DFT (PBEsol) run on MoP (P-6m2) finished: density of states within about 0.2 eV of the Fermi level = 0.383 states/eV per atom, mean Fermi velocity = 6.318 10⁵ m/s
RPBE run on HfTa3C4 (C2/m, monoclinic) finished: density of states within about 0.2 eV of the Fermi level = 0.288 states/eV per atom
DFT (PBEsol) run on BaNiS2 (P4/nmm, tetragonal) (remark: doubtful) finished: density of states within about 0.2 eV of the Fermi level = 0.496 states/eV per atom
r2SCAN meta-GGA run on RuAgCu (P3m1) finished: density of states within about 0.2 eV of the Fermi level = 0.856 states/eV per atom
PW91 run on TiMoN2 (P-6m2, hexagonal) finished: density of states within about 0.2 eV of the Fermi level = 0.582 states/eV per atom, mean Fermi velocity = 2.665 10⁵ m/s
r2SCAN meta-GGA run on Th2BiN2 (I4/mmm), at 1 GPa finished: density of states within about 0.2 eV of the Fermi level = 0.162 states/eV per atom
r2SCAN meta-GGA run on hcp Ni (P63/mmc) finished: density of states within about 0.2 eV of the Fermi level = 1.593 states/eV per atom, spin polarisation near the Fermi level = -82.16 %, largest spin moment on one atom = 0.828 μB, energy relative to the fcc structure = 46.38 meV/atom; vs experimental value: Ni (fcc, Fm-3m): ordered moment 0.6 μB (for Ni, 0 K, neutron diffraction)
DFT-LDA run on Sr2NbSnO6 (P4/mmm) finished: density of states within about 0.2 eV of the Fermi level = 0.337 states/eV per atom
DFT-LDA run on N2OI (R-3m, rhombohedral) finished: density of states within about 0.2 eV of the Fermi level = 0.454 states/eV per atom
DFT (PBE) run on Ni6SnGeSi (P-6), on the lattice of Pt6SnGeSi finished: density of states within about 0.2 eV of the Fermi level = 0.475 states/eV per atom
DFT (PBE) run on Pt3NiGe2Si2 (Pm, monoclinic), (001) plane strained biaxially by +1.2% finished: density of states within about 0.2 eV of the Fermi level = 0.279 states/eV per atom, energy relative to the unstrained cell = 2.926 meV/atom, mean in-plane stress, positive in tension = 2.601 GPa
DFT (PBE) run on PtSb (P6_3/mmc, hexagonal), with the lattice vectors of NiSb finished: density of states within about 0.2 eV of the Fermi level = 0.304 states/eV per atom, mean Fermi velocity = 9.302 10⁵ m/s
r2SCAN meta-GGA run on bcc Nb finished: density of states within about 0.2 eV of the Fermi level = 1.449 states/eV per atom, mean Fermi velocity = 5.867 10⁵ m/s
r2SCAN meta-GGA run on NbPtS4 (P2/m, monoclinic) finished: density of states within about 0.2 eV of the Fermi level = 0.598 states/eV per atom
DFT (PBEsol) run on TaW2 (Fmmm), +1.5% uniaxial strain along [010], other dimensions held finished: density of states within about 0.2 eV of the Fermi level = 0.466 states/eV per atom, mean Fermi velocity = 7.410 10⁵ m/s
vdW-DF-C09 run on tetragonal NbRu, at a pressure of 20 GPa (remark: doubtful: the average over energy may be far from the value at the Fermi level itself, and can even change the other way) finished: density of states within about 0.2 eV of the Fermi level = 1.084 states/eV per atom
PW91 run on TaCrN2 (Pmm2, orthorhombic) finished: density of states within about 0.2 eV of the Fermi level = 0.466 states/eV per atom, mean Fermi velocity = 2.513 10⁵ m/s, spin polarisation near the Fermi level = -12.81 %, largest spin moment on one atom = 0.222 μB
r2SCAN+rVV10 run on Sn3CGe2 (I-4m2, tetragonal), (001) plane strained biaxially by +0.75% finished: density of states within about 0.2 eV of the Fermi level = 0.135 states/eV per atom
WC run on simple cubic Bi finished: density of states within about 0.2 eV of the Fermi level = 0.551 states/eV per atom, mean Fermi velocity = 16.96 10⁵ m/s
r2SCAN meta-GGA run on Ti2CSi (R-3m, rhombohedral) finished: density of states within about 0.2 eV of the Fermi level = 0.433 states/eV per atom, mean Fermi velocity = 4.403 10⁵ m/s
DFT (PBEsol) run on B2 CoAl finished: density of states within about 0.2 eV of the Fermi level = 0.402 states/eV per atom, shear modulus (Hill average) = 118.9 GPa, Young's modulus (Hill average) = 296.2 GPa, elastic constant C11 = 303.3 GPa, elastic constant C12 = 139.7 GPa, elastic constant C44 = 152.7 GPa; vs experimental value: Young's modulus 300 GPa
DFT-LDA run on NiCu3 (Cmmm, orthorhombic), (100) plane strained biaxially by +1.2% finished: density of states within about 0.2 eV of the Fermi level = 0.497 states/eV per atom, mean Fermi velocity = 5.058 10⁵ m/s
PBE+D3 run on La3HgN (Pm-3m, cubic), at a pressure of 1 GPa finished: density of states within about 0.2 eV of the Fermi level = 0.839 states/eV per atom
PBE+SOC run on PtAl2 (I4/mmm, tetragonal) finished: density of states within about 0.2 eV of the Fermi level = 0.245 states/eV per atom, mean Fermi velocity = 9.296 10⁵ m/s
DFT (PBE) run on Ta3WMo2 (Amm2, orthorhombic), uniaxially strained by -2.25% along [010] finished: density of states within about 0.2 eV of the Fermi level = 0.706 states/eV per atom
LDA (VWN) run on AuNi2Sn (Fm-3m), on the lattice of PdNi2Sn finished: density of states within about 0.2 eV of the Fermi level = 0.479 states/eV per atom, mean Fermi velocity = 7.172 10⁵ m/s, largest spin moment on one atom = 0.000 μB
SCAN run on Mo4Ge3Sn (R3m) finished: density of states within about 0.2 eV of the Fermi level = 0.662 states/eV per atom
r2SCAN+rVV10 run on SnCdS2 (P4/mmm, tetragonal) finished: density of states within about 0.2 eV of the Fermi level = 0.156 states/eV per atom, shear modulus (Hill average) = 32.90 GPa, Young's modulus (Hill average) = 85.43 GPa, elastic constant C11 = 112.9 GPa, elastic constant C12 = 67.50 GPa, elastic constant C13 = 31.97 GPa
revPBE run on NbZrO4 (P-4m2, tetragonal) finished: density of states within about 0.2 eV of the Fermi level = 0.648 states/eV per atom
revTPSS run on rock-salt AlAs (Fm-3m) finished: density of states within about 0.2 eV of the Fermi level = 0.373 states/eV per atom, mean Fermi velocity = 7.418 10⁵ m/s
LDA (VWN) run on fct FePt, +1.5% (001) biaxial strain, out-of-plane dimension fixed finished: density of states within about 0.2 eV of the Fermi level = 0.705 states/eV per atom, mean Fermi velocity = 4.791 10⁵ m/s, spin polarisation near the Fermi level = -37.22 %, largest spin moment on one atom = 2.884 μB; vs experimental value: FePt (P4/mmm): ordered moment 2.8 μB (for Fe, by neutron diffraction, on a bulk sample)
PW91 run on Nb3S4Se2, sheet finished: density of states within about 0.2 eV of the Fermi level = 0.914 states/eV per atom